PBEsol+DMFT run on Z-phase TaCrN finished: largest lasting moment of a d shell in the paramagnet = 0.017 μB, largest instantaneous moment of a d shell = 1.873 μB, mass enhancement of the quasiparticles = 1.196
r2SCAN+D3(BJ)+SOC run on TiSnPtS6 in R3, #146, at 2 GPa finished: calculated band gap = 0.5 eV
r²SCAN run on ZnO in P42/mmc (remark: without LO-TO splitting) finished: highest zone-center phonon = 640 cm⁻¹; vs lab value: ZnO (P63mc): highest zone-centre phonon 551.7 cm⁻¹ (single crystal, 10 K, inelastic neutron scattering)
GGA-PBEsol run on ZrNb2AlC2 in P63/mmc finished: bulk modulus = 195 GPa
HSE run on La2AlSi in Amm2, #38 finished: calculated band gap = 0.0 eV
HSE run on Ga4AsSb3 in P-4m2, #115, in the unit cell of Al4AsSb3 finished: calculated band gap = 0.6 eV; vs lab value: unstrained GaAs0.25Sb0.75 (alloy, F-43m): band gap 0.68 eV (polycrystal, 300 K, optical)
HSE run on NaScS2 in R3m, on the lattice of NaAlS2 finished: calculated smallest direct gap = 3.311 eV
MN15-L run on SrCaO2 in R-3m finished: hole mass (harmonic mean over directions) = 0.891 m_e
r²SCAN run on Ba2CaAu in Amm2, #38 finished: volume = 45 Å³ per atom
HSE run on Na3LiSr2Se4 in Cm, #8 finished: electron effective mass = 0.24 electron masses
r²SCAN run on Pd3AgCu2 in P-3m1, #164 finished: density of states within about 0.2 eV of the Fermi level = 0.445 states/eV per atom
GGA-PBEsol run on CsLiAgCl2I in P2_1, #4 finished: volume = 31 Å³ per atom
r2SCAN+D3(BJ) run on scheelite-type YVO4 finished: formation energy = -3.3 eV per atom
GGA-PBEsol run on CoPdNi2 in R3m, #160, +1.2% biaxial strain parallel to (0001) finished: lowest optical phonon at the zone centre (negative if imaginary) = 82.30 cm⁻¹
GGA-PBEsol run on SiS2 in C222_1, #20 finished: volume = 23 Å³ per atom; vs lab value: SiS2 (I-42d): volume 21.34 Å³/atom (diffraction)
HSEsol run on Zr2HfN in P6_3/mmc, #194 finished: calculated band gap = 0.0 eV
GGA-PBEsol run on AlGaTe3 in Cc, #9 finished: electron effective mass = 0.28 electron masses
GGA-PBEsol run on BaScCuSe3 in Cmcm, #63 finished: calculated band gap = 0.5 eV
DFT-LDA run on B2 PdAl in Pm-3m, +2.4% biaxial strain in the (001) plane (remark: doubtful: the k-mesh, or the interpolation on it, may be too coarse) finished: lowest optical phonon at the zone centre (negative if imaginary) = 227.9 cm⁻¹
HSE run on SnGe2Pb2 in Cm finished: calculated band gap = 0.0 eV
r²SCAN run on CdIr2Sn2 in P-3m1, #164 finished: volume = 19 Å³ per atom
r2SCAN+rVV10+SOC run on MoCo2 in Cmcm, #63 finished: density of states within about 0.2 eV of the Fermi level = 1.013 states/eV per atom
HLE16 run on Mg2ZrO4 in Imma, #74 (remark: doubtful) finished: hole mass (harmonic mean over directions) = 2.327 m_e
DFT-LDA run on Ag6Zn in C2/m, #12 finished: density of states within about 0.2 eV of the Fermi level = 0.279 states/eV per atom
r²SCAN run on K2NaBi in P63/mmc, -1% biaxial strain in the (0001) plane finished: lowest optical phonon at the zone centre (negative if imaginary) = 32.59 cm⁻¹
PET-OMat-S (machine-learned potential) run on Hf2ZrAu3Ag3Zn3 in Imm2, #44 finished: bulk modulus = 121 GPa
GGA-PBEsol run on Hf4Nb3 in I4/mmm, #139 (remark: without LO-TO splitting) finished: highest zone-center phonon = 173 cm⁻¹
PET-OMat-S (machine-learned potential) run on Ca2PtBi3 in R32 (remark: doubtful: this method may have relaxed the cell to another structure than the given one) finished: volume = 31 Å³ per atom
HSE06+D3(BJ) run on Hf4N4AtBr3 in Fmm2, #42 finished: formation energy = -1.8 eV per atom
MACE-MPA-0 (machine-learned potential) run on Cu3SbTe4 in I-42m, #121 finished: elastic constant C44 = 15.42 GPa, Poisson's ratio (Hill average) = 0.372, longitudinal speed of sound in a polycrystal = 3.197 km/s, transverse speed of sound in a polycrystal = 1.442 km/s, elastic Debye temperature = 157.8 K
GGA-PBEsol run on TaNbBi2 in Pmm2 finished: lowest optical phonon at the zone centre (negative if imaginary) = 40.12 cm⁻¹
GGA-PBEsol run on AlB2-type VB2 in P6/mmm, #191 finished: volume = 8 Å³ per atom; vs lab value: volume 7.82 Å³/atom (diffraction)